compound & symmetry & system & experiment & theory & remark & result \\
\hline
cubic ScN & - & - & formation enthalpy = -285 kJ/mol (298 K) & PET-OMat-S (machine-learned potential) & - & formation enthalpy -1.97 eV/atom \\
Al5Cu3NiRh & P4mm & (100) plane strained biaxially by +2%, remaining dimensions unchanged & - & HSEsol & - & density of electronic states g(E) within roughly 0.2 eV on either side of the Fermi level 0.236 states/eV per atom; E_strain 9.174 meV/atom; average in-plane normal stress (+ tensile, − compressive) 5.675 GPa \\
CuP2CrSe6 & C2 & - & - & DFT (r2SCAN) & - & max. atomic spin moment ms 3.130 μ_B \\
C8H4N2 & P21/c & at 4.5 GPa & C8H4N2 (P21/c) at ambient pressure: volume = 11.77 Å³/atom (293 K, diffraction) & r²SCAN+D3(BJ) & - & volume 9.0 Å³/atom \\
Zn2PAs3 & Cmc21 & - & - & vdW-DF3-opt2 & doubtful: the gap is so narrow that the bands may be inverted & electron band mass 0.34 m0 \\
AuGe4P2 & C2/m & - & - & DFT (r2SCAN) & - & average distance from the Ge site to the atoms in its nearest-neighbour shell 2.559 Å \\
Zr3HfO8 & C2/m & - & - & DFT-PBEsol & - & volume 12.6 Å³/atom \\
Pt7Al & Fm-3m & - & - & DFT (LDA) & doubtful: it includes the strain energy of another functional's geometry & formation enthalpy -0.34 eV/atom \\
CoUAs2 & P4/nmm & - & - & DFT (LDA) & doubtful & density of electronic states g(E) within roughly 0.2 eV on either side of the Fermi level 1.673 states/eV per atom; spin polarization around the Fermi energy 60.48 %; max. atomic spin moment ms 0.878 μ_B \\
SnS2 & R-3m & (10-10) plane strained biaxially by +1.5%, remaining dimensions unchanged & - & r²SCAN+D3(BJ) & - & ⟨dNN⟩ 2.565 Å; minimum distance from Sn to its nearest neighbors 2.565 Å; largest Sn–ligand distance in the first coordination shell 2.585 Å \\
Ga5AlN3As3 & P3m1 & -1.2% biaxial strain in the (0001) plane & - & DFT-PBEsol & - & density of electronic states g(E) within roughly 0.4 eV on either side of the Fermi level 0.149 states/eV per atom; E_strain 2.919 meV/atom; average in-plane normal stress (+ tensile, − compressive) -2.350 GPa \\
Nb2C & Pnnm & - & Nb2C (β): formation enthalpy = -0.674 eV/atom (298.15 K) & revTPSS & doubtful: it includes the strain energy of another functional's geometry & formation enthalpy -0.61 eV/atom \\
SeO2 & C2/c & - & - & revTPSS & - & harmonic mean of the directional hole effective masses 1.608 m0 \\
C16H12N2O8PtS4 & P-1 & - & - & DFT (LDA) & - & electron band mass 1.34 m0 \\
Al2Fe2Y & I4/mmm & - & - & DFT-PBEsol & - & K0 111 GPa \\
C18H4Cl4As4S4 & P-1 & - & - & rVV10 & - & lowest ω_opt(Γ) (< 0 if imaginary) 30.74 1/cm \\
BiLa2Te & Cmme & - & - & PET-MAD-S 1.6 (machine-learned potential) & - & VRH shear modulus G 21.34 GPa; E_VRH 55.72 GPa; Poisson's ratio from the Hill-averaged bulk and shear moduli 0.305; longitudinal sound speed in the polycrystalline material 3.254 km/s; polycrystalline shear wave velocity 1.723 km/s; θD^el 174.5 K \\
In2Al4As3Bi3 & P3m1 & using the In2Al4As3Sb3 cell parameters & - & PET-OMAD-S+D3(BJ) (machine-learned potential) & - & K0 64 GPa \\
Ta2Fe3Al & P4/mmm & - & - & PET-OMat-S (machine-learned potential) & - & VRH shear modulus G 82.69 GPa; E_VRH 217.9 GPa; second-order elastic constant C11 294.9 GPa; second-order elastic constant C12 161.6 GPa; second-order elastic constant C13 142.0 GPa; second-order elastic constant C33 313.9 GPa \\
Ni3Cr & Pmmn & - & - & DFT-PBEsol & - & density of electronic states g(E) within roughly 0.2 eV on either side of the Fermi level 1.147 states/eV per atom; spin polarization around the Fermi energy 2.49 %; max. atomic spin moment ms 0.145 μ_B \\
K3Cl2Br & P-3m1 & - & - & DFT-PBEsol & - & a-axis lattice constant 4.487 Å; c-axis lattice parameter 11.01 Å; density 2.319 g/cm³; ⟨dNN⟩ 3.158 Å \\
Sn2ZrS4Se2 & Cm & - & - & DFT (LDA) & doubtful: it includes the strain energy of another functional's geometry & formation enthalpy -0.87 eV/atom \\
TiCaN2 & P3m1 & - & - & TASK & - & electron band mass 2.14 m0 \\
NiTa2O6 & P-421m & - & - & PBE0 & doubtful: it includes the strain energy of another functional's geometry & energy relative to the ordered P42/mnm structure 21.37 meV/atom \\
ZnMgO2 & I-42d & (001) in-plane biaxial strain of +0.75% & - & r²SCAN-L & - & harmonic mean of the directional hole effective masses 1.056 m0 \\
Nb3W2Mo4 & P-3m1 & - & - & DFT-PBEsol & - & formation enthalpy -0.10 eV/atom \\
GaAlFe2Cr4 & Pmmn & (010) in-plane biaxial strain of -2% & - & DFT-PBEsol & - & E_strain 14.24 meV/atom; average in-plane normal stress (+ tensile, − compressive) -10.47 GPa \\
C20H16Br4FeS8Se8 & P-1 & -2.4% biaxial strain in the (010) plane, other dimensions held & - & DFT (LDA) & - & density of electronic states g(E) within roughly 0.4 eV on either side of the Fermi level 0.118 states/eV per atom; spin polarization around the Fermi energy -41.88 %; max. atomic spin moment ms 3.470 μ_B \\
In2Cu4AgNi5 & Cm & - & - & DFT (r2SCAN) & - & volume 12.9 Å³/atom \\
Sc5AgAu4 & P4/mmm & - & - & AM05 & doubtful & density of electronic states g(E) within roughly 0.2 eV on either side of the Fermi level 0.828 states/eV per atom \\
Al8As3Sb5 & R3m & external pressure of 4 GPa & - & hybrid DFT (HSE06) & - & calculated Eg^dir 1.278 eV \\
Al2InSb3 & Imm2 & sheared by +0.75% between the [010] and [100] axes & - & MACE-MPA-0 (machine-learned potential) & without LO-TO splitting & highest-frequency Γ mode without LO–TO splitting 286 1/cm \\